Q: What does r²SCAN, with independent particles give for dihafnium nitride (P4$_2$/mnm, tetragonal)?
A: The film's extinction coefficient k at 365 nm is 2.00 and the film's refractive index n at 365 nm is 2.59.

Q: What does r2SCAN give for LaZn2 (P6/mmm)?
A: The volume is 22.9 Å³ per atom.
Experiment gives LaZn2 (Imma) a volume of 23.00 Å³/atom (diffraction).